Computed values

Q: What does DD-RSH-CAM with spin-orbit coupling give for CdGa$_{2}$O$_{4}$ spinel?
A: The calculated band gap is 4.60 eV.
Experiment gives CdGa2O4 (Fd-3m) a band gap of 3.5 eV (powder, diffuse reflectance).

Q: What does HSE06 hybrid DFT give for monoclinic KAlTe$_{2}$ in C2/c, monoclinic?
A: The calculated least direct gap is 2.85 eV and the calculated band gap with spin-orbit coupling is 2.77 eV.

Q: What does the study of adsorption in HSE06+D4 (starting from r2SCAN's structures) give for the tetragonal IrCu(001) surface in P4/nmm, tetragonal?
A: The adsorption energy of CO by HSE06+D4 is -1.16 eV.

Q: What does the study of doping limits (r2SCAN, against HSE06's band edges) give for triclinic Cu$_{2}$Ga$_{3}$Al$_{3}$TeS$_{9}$ in P1, triclinic?
A: The n-type doping limit below the conduction-band bottom is 0.90 eV, the p-type doping limit above the valence-band top is 1.14 eV and the lower doping limit is 0.90 eV.

Q: What does a fit to the RPA's screening (on r2SCAN's bands) give for tetragonal ordered Ge$_{0.25}$Si$_{0.75}$C in I$\bar{4}$2m, tetragonal?
A: The inverse range of the screening is 1.44 Å⁻¹.

Q: What does DFT (PBEsol) give for monoclinic ScTi$_{2}$Ir$_{3}$ in C2/m, monoclinic?
A: The volume is 15.1 Å³/atom.

Task: estimate the r2SCAN meta-GGA result for CuPt2O6 in Pnnm.
Answer: net magnetic moment 0.33 μB/atom

Task: estimate the rev-vdW-DF2 result for MoTeSe in C2/m.
Answer: volume 23.6 Å³/atom

Q: What does HSE06 hybrid DFT give for RbAlTe2 in I4/mcm?
A: The calculated least direct gap is 2.72 eV and the calculated band gap with spin-orbit coupling is 2.30 eV.

Task: estimate the r2SCAN+rVV10 result for the tetragonal CdGa$_{2}$SiAs$_{4}$(103) surface in I$\bar{4}$2m, tetragonal.
Answer: surface energy 0.88 J/m2

Task: estimate the r2SCAN meta-GGA result for triclinic Sr$_{4}$Ce$_{4}$O$_{11}$(O$_{2}$) in P1, triclinic.
Answer: net magnetic moment 0.00 μB/atom

Q: What does r2SCAN meta-GGA give for the hexagonal Mn$_{5}$Ge$_{3}$(10$\bar{1}$0) surface in P6$_{3}$/mcm, hexagonal?
A: The surface energy is 1.38 J/m2.